Simulation summary

With GW (G0W0 from PBEsol), we obtain for Al2AsGaP2 [Imm2, no. 44] a calculated bandgap energy of 2.09 eV.

With DFT-PBE, we obtain for a (010) slab of Al2As2GaSb [Cm, no. 8] (6.3 Å film) a calculated bandgap energy of 0.27 eV.

Calculations on a (110) slab of zinc-blende scandium nitride (6.8 Å film) with DFT-HSE06 yield a calculated bandgap energy of 2.39 eV. As measured, bulk ScN (rock salt, Fm-3m) has a band gap of 1.2 eV (ARPES).

With RPBE, we obtain for a (010) slab of NbO5V [Cm, no. 8] (3.7 Å film) a calculated bandgap energy of 2.24 eV.

With HSE06@PBE, we obtain for AlGa2Li3O6 [C2/m, no. 12] a calculated bandgap energy of 3.54 eV.

Calculations on a (10-10)-oriented film of palladium ditelluride (about 11 Å thick) with DFT-PBE yield a calculated bandgap energy of 0.00 eV.

With DFT (LDA), we obtain for AgAl [R-3m] a calculated bandgap energy of 0.00 eV.

With HSE06@PBE, we obtain for a (11-20) slab of ordered GaP0.5As0.5 [P3m1, no. 156] (9.8 Å film) a calculated bandgap energy of 1.97 eV. In the lab, bulk GaP0.5As0.5 (alloy, F-43m) shows a band gap of 2.0 eV (300 K).